Calculated properties

HISS gives TaNbAu8 (Cmmm) a density of states within about 0.4 eV of the Fermi level of 0.346 states/eV per atom.
PET-OMat-S (machine-learned potential) gives β-Si3N4 (P63/m) a volume of 11 Å³ per atom. When it is measured, the volume is 10.39 Å³/atom (200 K, diffraction).
DFT-PBEsol predicts that ZrAu (P4/mmm) has a resistivity times mean free path, ρλ (in the basal plane) of 5.521 10⁻¹⁶ Ω m² and a resistivity times mean free path, ρλ (along c) of 7.899 10⁻¹⁶ Ω m².
PET-MAD-S 1.6 (machine-learned potential) predicts that Ag1 Au1 Cu1 Nb1 Te4 (P222) (remark: without LO-TO splitting) has a highest zone-center phonon frequency of 240 cm⁻¹.